DFT results

When Si (Fd-3m) is measured, the volume is 20.02 Å³/atom (298 K, diffraction). Within r2SCAN+rVV10, open-framework Si (Si24) is found to have an average volume per atom of 21.6 Å³/atom.

When Ba2CaC6O6N6 (R-3) is measured, the volume is 12.32 Å³/atom (153 K, diffraction). Within DFT (r2SCAN), Ba2CaC6O6N6 [R-3] is found to have an average volume per atom of 12.4 Å³/atom.

Within DFT (r2SCAN), ThTaON₂ [Pnma, #62] is found to have an average volume per atom of 13.1 Å³/atom.

Within r2SCAN+rVV10, Cs2InNbSe4 [C2] is found to have an average volume per atom of 38.3 Å³/atom.